Simulation summary

HSE predicts that monoclinic silver gold bismuth antimonide Ag2Au6BiSb in C2 has a D(E) averaged from about 0.2 eV below to about 0.2 eV above EF of 0.302 states/eV per atom. LDA gives Sn4PbSi3 in Amm2 a D(E) averaged from about 0.2 eV below to about 0.2 eV above EF of 0.114 states/eV per atom. HISS predicts that Zr2CoPtCu2Sn2 in P-4m2 has a computed energy band gap of 0.0 eV. PET-OMat-S (machine-learned potential) predicts that orthorhombic titanium vanadium chromium nitride TiVCr2N4 in Pmmm (at p = 4 GPa) has a volume per atom of 9 Å³/atom. GGA-PBEsol predicts that tetragonal V-Mo-Pt compound VMoPt8 in P4/m has a volume per atom of 15 Å³/atom. HSE predicts that orthorhombic hafnium titanium platinum antimonide HfTi2Pt4Sb4 in Fmm2 has a volume per atom of 22 Å³/atom. TM predicts that trigonal VPtS3Se in P3m1 (ferromagnetic (0001) planes stacked antiferromagnetically) has a D(E) averaged from about 0.4 eV below to about 0.4 eV above EF of 0.379 states/eV per atom and a largest local magnetic moment (spin contribution) of 1.175 μ_B. SCAN+rVV10 gives InGa3PBi3 in Pmm2 a D(E) averaged from about 0.2 eV below to about 0.2 eV above EF of 0.127 states/eV per atom. r²SCAN predicts that CrTa2Se4 in C2/m has a magnetic moment of 0.5 μB per atom. r²SCAN gives orthorhombic CaLaAuSSe2 in Cmcm a volume per atom of 25 Å³/atom. GGA-PBEsol gives MgFeSn in P4/nmm (spins up-up-down-down) a largest local magnetic moment (spin contribution) of 2.043 μ_B and a D(E) averaged from about 0.4 eV below to about 0.4 eV above EF of 0.796 states/eV per atom. LDA gives Ga7Bi2 in P-31m (remark: doubtful: it includes the strain energy of another functional's geometry) a formation energy per atom of 0.2 eV/atom. PET-MAD-S 1.6 (machine-learned potential) gives MgGaScSe2STe in P1 a formation energy per atom of -1.2 eV/atom. PBEsol+SOC predicts that monoclinic tungsten oxide W17O47 in P2/m has a D(E) averaged from about 0.4 eV below to about 0.4 eV above EF of 0.214 states/eV per atom. In the lab, Mn2CoSn (F-43m) at ambient pressure shows a saturation moment per atom of 0.745 μB (polycrystal, 5 K, SQUID). OFR2 gives cubic Mn-Co-Sn compound Mn2CoSn in F-43m (at p = 20 GPa) (remark: doubtful) a magnetic moment of 0.8 μB per atom. PET-OMat-S (machine-learned potential) gives tetragonal gadolinium indium oxide Gd2InO2 in I4/mmm a C44 of 17.76 GPa, a Poisson's ratio (Voigt–Reuss–Hill average) of 0.240, a longitudinal sound velocity vl (polycrystalline) of 3.340 km/s, a transverse sound velocity vt of the polycrystalline aggregate of 1.953 km/s and a θD from the mean sound velocity of 231.1 K.